Simulation summary

Calculations on Zr4Hf3N7 (#12) (+2% (001) biaxial strain) with r2SCAN yield a mean atomic volume of 12 A^3/atom.
With PET-OMat-S (machine-learned potential), we obtain for hcp cobalt (#194) (-1.2% (0001) biaxial strain) a mean atomic volume of 11 A^3/atom. In experiments on unstrained Co (P63/mmc), the volume is 11.07 Å³/atom (diffraction).
Calculations on InGa2PBi2 (I-4m2) (+2% uniaxial strain along [100]) with LDA yield a D(E) averaged from about 0.2 eV below to about 0.2 eV above E_F of 0.150 states/eV per atom.
With MACE-MPA-0+D3(BJ) (machine-learned potential), we obtain for Mg3Zn2O5 (#166) an E_f of -2.4 eV atom⁻¹.
With MACE-MPA-0 (machine-learned potential), we obtain for MgHfSi2O7 (#5) a lowest zone-center optical phonon frequency (negative if imaginary) of -31.28 1/cm.
Calculations on GeSiO4 (Cmmm) (at 3 GPa) with LDA yield an electron band mass of 0.37 mₑ.
With B3LYP, we obtain for Cu2HOI (Pnma) a computed band gap of 2.7 eV.
Calculations on H2CdO2 (P-3m1) (+1% biaxial strain in the (0001) plane) with LDA yield a mean atomic volume of 9 A^3/atom. Experimentally, unstrained H2CdO2 (Cm) has a volume of 9.85 Å³/atom (diffraction).